Simulation summary

[DFT-r2SCAN] SrCo3O4 (space group P4/mmm) (remark: doubtful): shear modulus (Hill average) = 41.40 GPa, Young's modulus (Hill average) = 107.8 GPa, elastic constant C11 = 298.1 GPa, elastic constant C12 = 111.2 GPa, elastic constant C13 = 29.37 GPa, elastic constant C33 = 79.73 GPa
[PET-MAD-S 1.6 (machine-learned potential)] In2PSb (space group R3m): shear modulus (Hill average) = 23.84 GPa, Young's modulus (Hill average) = 62.02 GPa, elastic constant C11 = 86.40 GPa, elastic constant C12 = 34.92 GPa, elastic constant C13 = 31.25 GPa, elastic constant C33 = 98.80 GPa
[MACE-MPA-0 (machine-learned potential)] Sr4ZnCdP2As2 (space group Pm): shear modulus (Hill average) = 15.79 GPa, Young's modulus (Hill average) = 41.01 GPa, highest zone-centre vibration of the computed cell = 323.9 cm⁻¹, Poisson's ratio (Hill average) = 0.298, longitudinal speed of sound in a polycrystal = 3.640 km/s, transverse speed of sound in a polycrystal = 1.951 km/s
[DFT-PBEsol] CaF2 (space group Pnma): shear modulus (Hill average) = 32.55 GPa, Young's modulus (Hill average) = 85.98 GPa, Poisson's ratio (Hill average) = 0.321, longitudinal speed of sound in a polycrystal = 5.902 km/s, transverse speed of sound in a polycrystal = 3.033 km/s [measured: CaF2 (Fm-3m): Young's modulus = 110 GPa; CaF2 (fluorite, Fm-3m): shear modulus = 42.4 GPa (298 K, Voigt-Reuss-Hill average), Poisson's ratio = 0.29 (isotropic polycrystal average), longitudinal speed of sound = 6.674 km/s (295.5 K, Hill average of single-crystal constants, pulse ultrasonic), transverse speed of sound = 3.659 km/s (298 K, Hill average of single-crystal constants, pulse ultrasonic)]
[PET-MAD-S 1.6 (machine-learned potential)] CaAuAl (space group P-62m): shear modulus (Hill average) = 31.91 GPa, Young's modulus (Hill average) = 82.04 GPa, elastic constant C11 = 91.80 GPa, elastic constant C12 = 36.86 GPa, elastic constant C13 = 53.44 GPa, elastic constant C33 = 112.5 GPa
[MACE-MPA-0 (machine-learned potential)] Al3Ga2As5 (space group R3m): shear modulus (Hill average) = 34.47 GPa, Young's modulus (Hill average) = 89.94 GPa, elastic constant C11 = 133.2 GPa, elastic constant C12 = 55.04 GPa, elastic constant C13 = 43.51 GPa, elastic constant C33 = 139.3 GPa
[PET-MAD-S 1.6 (machine-learned potential)] Ti2ZnSn (space group P4/mmm): shear modulus (Hill average) = 57.90 GPa, Young's modulus (Hill average) = 147.5 GPa, elastic constant C11 = 150.0 GPa, elastic constant C12 = 77.27 GPa, elastic constant C13 = 83.82 GPa, elastic constant C33 = 201.7 GPa
[DFT-PBEsol] Pb7Se2Te5 (space group C2/m): shear modulus (Hill average) = 27.39 GPa, Young's modulus (Hill average) = 68.69 GPa, Poisson's ratio (Hill average) = 0.254, longitudinal speed of sound in a polycrystal = 3.155 km/s, transverse speed of sound in a polycrystal = 1.812 km/s
[SevenNet-l3i5 (machine-learned potential)] BaSr2In4O9 (space group R32): shear modulus (Hill average) = 38.34 GPa, Young's modulus (Hill average) = 103.0 GPa, elastic constant C11 = 184.8 GPa, elastic constant C12 = 85.23 GPa, elastic constant C13 = 57.51 GPa, elastic constant C33 = 220.2 GPa
[PET-OMAD-S (machine-learned potential)] B2PSb (space group R3m): shear modulus (Hill average) = 88.16 GPa, Young's modulus (Hill average) = 215.3 GPa, elastic constant C11 = 251.2 GPa, elastic constant C12 = 71.10 GPa, elastic constant C13 = 58.65 GPa, elastic constant C33 = 280.0 GPa
[PET-OMat-S (machine-learned potential)] La2Ga2TeSe3 (space group Pm): shear modulus (Hill average) = 32.33 GPa, Young's modulus (Hill average) = 80.75 GPa, highest zone-centre vibration of the computed cell = 196.0 cm⁻¹, energy of mixing from LaGaSe2 and LaGaTe2 in the Pmc21 structure = 3.537 meV/atom, Poisson's ratio (Hill average) = 0.249, longitudinal speed of sound in a polycrystal = 3.955 km/s
[DFT-PBEsol] Na2YKI5Br (space group P1): shear modulus (Hill average) = 4.55 GPa, Young's modulus (Hill average) = 11.78 GPa, Poisson's ratio (Hill average) = 0.293, longitudinal speed of sound in a polycrystal = 2.053 km/s, transverse speed of sound in a polycrystal = 1.111 km/s